DFT results

LDA predicts that FeLa2ScO6 in R-3 (remark: not the ground state; doubtful: it includes the strain energy of another functional's geometry) has a heat of formation of -3.2 eV/atom. SevenNet-0 (machine-learned potential) gives Ga2TaScAs2 in F222 a heat of formation of -0.4 eV/atom. GGA-PBE predicts that MgZn2Te3 in P3m1 has a heat of formation of -0.6 eV/atom. MACE-MPA-0 (machine-learned potential) predicts that MnNb2TiP2 in Pmn2_1 has a heat of formation of -0.9 eV/atom. PET-OMat-S (machine-learned potential) predicts that IrPd in R-3m has a heat of formation of 0.1 eV/atom. MACE-MPA-0 (machine-learned potential) gives Sr2NaO6Cl in Fm-3m a heat of formation of -1.2 eV/atom. GGA-PBE gives TiHfGe2Si2 in F222 a heat of formation of -0.4 eV/atom. LDA gives Li4GeS2O2 in Cmcm a heat of formation of -1.6 eV/atom. GGA-PBE predicts that In2PSb in P3m1 has a heat of formation of -0.1 eV/atom. r²SCAN+rVV10 gives SnWMoTiS8 in P-1 (remark: doubtful: it includes the strain energy of another functional's geometry) a heat of formation of -0.8 eV/atom. GGA-PBE predicts that Sr2SbVO6 in Amm2 (remark: doubtful: it includes the strain energy of another functional's geometry) has a heat of formation of -2.3 eV/atom. PET-MAD-S 1.6 (machine-learned potential) gives Nb2TaZrN4 in P3m1 a heat of formation of -1.5 eV/atom. In the lab, MgCu2 (Fd-3m) shows a formation enthalpy of -33.55 kJ/mol (calorimetry). PET-OMat-S (machine-learned potential) predicts that MgCu2 in Fd-3m has a heat of formation of -0.1 eV/atom. GGA-PBEsol gives LiNa2S3 in Amm2 a heat of formation of -0.9 eV/atom. SevenNet-0 (machine-learned potential) predicts that Hf2CO in R-3m has a heat of formation of -1.8 eV/atom. GGA-PBEsol predicts that Li2TiGeO5 in P4/nmm has a heat of formation of -2.4 eV/atom. MACE-MPA-0+D3(BJ) (machine-learned potential) predicts that Sb4S3Se3 in P2_1/m has a heat of formation of -0.3 eV/atom. GGA-PBE predicts that Ga3Al3As3Bi2Sb in Cm has a heat of formation of -0.2 eV/atom. GGA-PBE gives TiHfNi2O6 in R3 a heat of formation of -2.1 eV/atom. As measured, Ga2Ca (P63/mmc) has a formation enthalpy of -116 kJ/mol (give or take 0.05, at 298 K, by liquid-gallium solution calorimetry). GGA-PBE predicts that Ga2Ca in P6_3/mmc has a heat of formation of -0.5 eV/atom. MACE-MPA-0 (machine-learned potential) gives hexagonal barium titanium sulfide in P6_3/mmc a heat of formation of -1.7 eV/atom. revPBE gives HfPtSi2 in Pmn21 (remark: doubtful: it includes the strain energy of another functional's geometry) a heat of formation of -0.6 eV/atom. r²SCAN predicts that Al5BO in C2 has a heat of formation of -0.5 eV/atom. PBE+D3(BJ) predicts that Sn5MgO6 in Pmm2 has a heat of formation of -1.5 eV/atom.